Sn3CsSiB7N7F11 (P1) by HSEsol => formation energy -2.09 eV per atom
PbGeTe2 (R3m) by r2SCAN, of the electrons alone, at long wavelengths => optical birefringence 0.294, refr. index 5.395
VN (R3m) by DFT-r2SCAN => V/N 8.6 Å³/atom; vs expt.: VN (Fm-3m): volume 8.77 Å³/atom (diffraction)
YGdH2O2 (I-42d), temperature: 300 by DFT-r2SCAN (remark: without scattering by spins) => lattice thermal conductivity along the most conductive direction at 300 K (BTE, r2SCAN) 20.60 W/(m·K), r2SCAN-BTE orientationally averaged lattice thermal conductivity at 300 K in the isotopically pure limit 20.68 W/(m·K), κ_L along a at 300 K (BTE, r2SCAN) 20.39 W/(m·K), lattice contribution to the thermal conductivity along b at 300 K (Boltzmann transport, r2SCAN meta-GGA) 20.39 W/(m·K), r2SCAN BTE lattice thermal conductivity along c at 300 K 20.60 W/(m·K)
Cs2Tl8Al10HfGe9O40 (P-4) by DFT-HSE06 => theoretical minimum direct band gap 4.78 eV, calculated density 4.50 g/cc, energy above the convex hull of competing phases 21 meV per atom
InMo2Ti2 (I4/mmm) by DFT-r2SCAN => energy above the convex hull of competing phases 57 meV per atom, total DOS at the Fermi energy 0.70 per eV per atom
MoBi2O6 (Pca21) by r2SCAN, an upper bound => ferroelectric double-well depth 56.4 meV per atom, ferroelectric switching barrier 56.4 meV per atom
fluorite-type barium chloride by r2SCAN+rVV10 => pressure derivative of the average refractive index (dn/dP) 13.72 10⁻³ per GPa, largest stress-optical coefficient 7.10 per TPa, largest longitudinal-mode acousto-optic figure of merit 6.39 10⁻¹⁵ s³/kg, max. Brillouin FOM (n⁷p²/ρv) 154.6 10⁻⁹ m² s/kg
Al2Ba4O7 (P63/mmc) by DFT-PBEsol => formation energy -2.71 eV per atom
Ba3Lu4O9 (R3) by DFT-HSE06 => theoretical energy gap 5.00 eV; vs expt.: band gap 5.64 eV (powder, diffuse reflectance)
ZrHfSe2 (P-6m2) by r2SCAN+rVV10 => formation energy -1.49 eV per atom
calcite-type VBO3 (R-3c) by r2SCAN+U+rVV10 => calculated density 4.08 g/cc, energy above the convex hull of competing phases -44 meV per atom
NaTaO2 (P-6m2) by DFT-r2SCAN => theoretical minimum direct band gap 2.14 eV
SnI3 (R-3c) by r2SCAN+rVV10 => transport spin polarisation P_t (negative for minority spin) 0.00 %, rms Fermi velocity 1.92 10⁵ m/s, minimum directional plasma frequency 1.64 eV, ρλ 35.5 10⁻¹⁶ Ω m², best-axis resistivity scaling figure of merit ρ_0 × λ 33.0 10⁻¹⁶ Ω m², worst-axis ρλ product 41.7 10⁻¹⁶ Ω m²
Mg6NiO8 (Fm-3m) by r2SCAN+U => r2SCAN+U phonon thermal conductivity in the a direction at 300 K from Boltzmann transport theory 20.51 W/(m·K), b-axis lattice thermal conductivity κ_l at T = 300 K from Boltzmann transport theory at the r²SCAN+U level 20.51 W/(m·K), c-axis lattice thermal conductivity at 300 K from the Boltzmann transport equation with r2SCAN+U 20.51 W/(m·K), largest eigenvalue of κ_lat (r2SCAN+U, phonon BTE, T = 300 K) 20.51 W/(m·K), MFP above which phonons contribute half of κ_L at 300 K from the Boltzmann transport equation with r²SCAN+U 49.1 nm, average κ_L at 300 K without isotope scattering (r2SCAN+U, phonon BTE) 21.39 W/(m·K)
BiSbTe3 (R3m), temperature: 300 by r2SCAN+rVV10 => r2SCAN BTE lattice thermal conductivity along c at 300 K 0.66 W/(m·K); vs expt.: BiSbTe3 (R-3m): thermal conductivity 1 W/(m K) (lattice part, p-type)